Computed values

formula	symmetry	system	experiment	functional	remark	result
lanthanum(III) sulfide	R-3	-	La2S3 (phase not stated): refractive index = 2.85 (at 589 nm); La2S3 (γ, Th3P4-defect structure, I-43d): electronic permittivity = 7	DFT-r2SCAN	-	lowest q = 0 optical phonon frequency ν<sub>opt</sub> (minus sign if imaginary) 70.11 cm⁻¹; average high-frequency dielectric constant 5.009; n<sub>avg</sub> (long-wavelength limit, mean over directions) 2.238; signed birefringence (n<sub>ε</sub> − n<sub>ω</sub>) -0.148
LiHgBr<sub>3</sub>	C2/m	-0.5% biaxial strain in the (001) plane	-	rVV10	-	theoretical band gap 1.47 eV
Sr3CaO8	P2	-	-	DFT-HSE06	-	average distance from Sr to its 8 nearest neighbors 2.543 Å; average distance from Ca to its 8 nearest neighbors 2.450 Å
barium hexafluorostannate	R-3m	-1% uniaxial strain along [11-20]	-	DFT-PBEsol	without LO-TO splitting	highest-frequency Γ mode without LO–TO splitting 566 cm⁻¹
CaMgPd<sub>2</sub>Ge<sub>2</sub>	P-3m1	-	-	HISS	-	theoretical band gap 0.00 eV
In<sub>4</sub>NP<sub>3</sub>	R3m	-	-	PET-OMAD-S (machine-learned potential)	-	volume 22.8 Å³/atom
Pb<sub>4</sub>ZnSe<sub>2</sub>Te<sub>3</sub>	R3m	-	-	GFN1-xTB (tight binding)	without LO-TO splitting	highest-frequency Γ mode without LO–TO splitting 179 cm⁻¹
ReTiB<sub>2</sub>	Amm2	-	-	PET-OMat-S (machine-learned potential)	-	Hill-averaged shear modulus G<sub>H</sub> 183.4 GPa; isotropic Young's modulus in the Voigt–Reuss–Hill (VRH) scheme 449.2 GPa; Hill-averaged Poisson ratio 0.225; polycrystalline longitudinal elastic wave velocity v<sub>l</sub> 6.995 km/s; S-wave velocity of the polycrystalline material 4.169 km/s; elastic-constant Debye temperature T<sub>D</sub> 636.5 K
TiSeTe	P3m1	on the lattice of MnSeTe	-	PBEsol+SOC	-	density of states N(E) averaged over approximately E<sub>F</sub> ± 0.2 eV 0.501 states/eV per atom
rocksalt tin monophosphide	-	-	-	DFT-r2SCAN	-	elastic constant C<sub>44</sub> 37.26 GPa; Hill-averaged Poisson ratio 0.256; polycrystalline longitudinal elastic wave velocity v<sub>l</sub> 4.994 km/s; S-wave velocity of the polycrystalline material 2.862 km/s; elastic-constant Debye temperature T<sub>D</sub> 341.0 K
Y3Bi5O4	C2	-	-	DFT-r2SCAN	-	lowest q = 0 optical phonon frequency ν<sub>opt</sub> (minus sign if imaginary) -121.9 cm⁻¹
Y2ZrP3	I4/mmm	-	-	N12	-	volume 19.8 Å³/atom
AgCu<sub>2</sub>Pt	I-4m2	-	-	DFT-HSE06	doubtful: it includes the strain energy of another functional's geometry	E<sub>form</sub> -0.05 eV/atom
Ta4NiCo	I422	+1.5% uniaxial strain along [001]	-	revTPSS	-	density of states N(E) averaged over approximately E<sub>F</sub> ± 0.2 eV 0.956 states/eV per atom
Al4GaP4As	Imm2	-	-	GW (G₀W₀@r²SCAN)	-	theoretical min. direct gap 2.524 eV
FeIrRhGe	F-43m	-	-	DFT (LDA)	-	density of states N(E) averaged over approximately E<sub>F</sub> ± 0.2 eV 1.403 states/eV per atom; average v<sub>F</sub> 1.784 10⁵ m/s; DOS spin polarization near E<sub>F</sub> -70.89 %; highest spin moment of any atom 2.901 μB
In<sub>3</sub>Ga<sub>2</sub>As<sub>5</sub>	Imm2	-	-	DFT-r2SCAN	doubtful: the gap is so narrow that the bands may be inverted	hole effective mass (harmonic mean over directions) 0.053 mₑ
C16 NiZr<sub>2</sub>	-	-	-	DFT-r2SCAN	-	density of states N(E) averaged over approximately E<sub>F</sub> ± 0.4 eV 1.064 states/eV per atom; maximum phonon frequency at Γ (simulation cell) 207.8 cm⁻¹
CoAgCu<sub>3</sub>	R3m	-	-	MACE-MPA-0 (machine-learned potential)	-	volume 13.2 Å³/atom
LaCoSn5	P4/mmm	-	-	PBEsol+SOC	-	density of states N(E) averaged over approximately E<sub>F</sub> ± 0.2 eV 0.588 states/eV per atom
AgCu<sub>2</sub>PSe<sub>4</sub>	I-42m	-	-	HLE17	-	hole effective mass (harmonic mean over directions) 0.343 mₑ
DyV<sub>2</sub>O<sub>6</sub>	P-31m	-	-	DFT-PBEsol	-	E<sub>form</sub> -2.73 eV/atom
Cd2Fe3Si	R-3m	+2.4% biaxial strain in the (0001) plane, other dimensions held	-	DFT-HSE06	-	lowest q = 0 optical phonon frequency ν<sub>opt</sub> (minus sign if imaginary) 95.44 cm⁻¹
SrW<sub>2</sub>O<sub>6</sub>	C2/m	-1.5% biaxial strain in the (001) plane	-	DFT-PBEsol	-	strain energy per atom 5.709 meV per atom; mean in-plane stress σ<sub>∥</sub> (positive = tensile) -4.471 GPa
TaNb5Co2	I4/mmm	-	-	DFT-r2SCAN	-	lowest q = 0 optical phonon frequency ν<sub>opt</sub> (minus sign if imaginary) 13.81 cm⁻¹
Au2 Ge1 S4 Zn1	No. 121	same cell size and shape as Ag2ZnGeS4	-	DFT (LDA)	-	theoretical band gap 0.00 eV
Zr3Ti2NbN6	P3m1	-	-	DFT-PBEsol	-	volume 10.7 Å³/atom
CsRbAgSb	Ama2	+1.5% biaxial strain in the (001) plane	-	DFT-r2SCAN	without LO-TO splitting	highest-frequency Γ mode without LO–TO splitting 181 cm⁻¹
TiVNi	I4mm	-	-	RPA@r²SCAN	-	E<sub>form</sub> -0.13 eV/atom
PrCu2B2	Fmmm	-	-	DFT-r2SCAN	-	volume 12.7 Å³/atom
chalcostibite copper antimony disulphide	-	-	thermal conductivity = 1.5 W/(m K) (300 K)	DFT-PBEsol	-	lowest q = 0 optical phonon frequency ν<sub>opt</sub> (minus sign if imaginary) 30.76 cm⁻¹; direction-averaged lattice contribution to the thermal conductivity at 300 K 3.193 W m⁻¹ K⁻¹; Tr(κ<sub>L</sub>)/3 at 300 K with zero isotopic mass variance 3.204 W m⁻¹ K⁻¹
diiron triselenide	R-3c	-	-	PET-OMat-S (machine-learned potential)	-	volume 16.3 Å³/atom